First-principles data

[DFT-HSE06] K4NiO4 (space group C2/m, no. 12), ferromagnetic (010) planes stacked antiferromagnetically: theoretical band gap = 1.55 eV
[DFT-HSE06] K2Sn4SeS7 (space group P1), +2% biaxial strain in the (010) plane: theoretical band gap = 2.55 eV
[DFT-r2SCAN] Mn2IrCo2PdGa2 (space group Fmm2): theoretical band gap = 0.00 eV
[HSE06+D3(BJ)] W2S3Se (space group R3m): theoretical band gap = 1.33 eV
[DFT-HSE06] InBr (space group Pm-3m, no. 221): theoretical band gap = 1.62 eV; vs experiment: InBr (Cmcm): band gap = 2.13 eV (an indirect exciton gap, at 2 K, by wavelength-modulated absorption, on a single crystal)
[HISS] C4H14Br2CoN2O6 (space group P21/c, no. 14), with the lattice vectors of C4H14Cl2CoN2O6: theoretical band gap = 5.82 eV
[PBEsol+DMFT] Ti2MnFe (space group P4/mmm, no. 123), P4/mmm ordering, 67% unlike pairs: theoretical band gap = 0.00 eV
[DFT-r2SCAN] Sc2ZnSb4 (space group P-4m2, no. 115), (001) in-plane biaxial strain of +1.6%: theoretical band gap = 0.00 eV